When orthorhombic ordered In0.5Ga0.5P (Pmn21, #31) (-2% uniaxial strain along [100]) is calculated with DFT (PBEsol), the average electron effective mass is 0.08 m₀. In the lab, In0.5Ga0.5P (alloy, F-43m) shows an electron mass of 0.092 m_e (film, optically detected cyclotron resonance).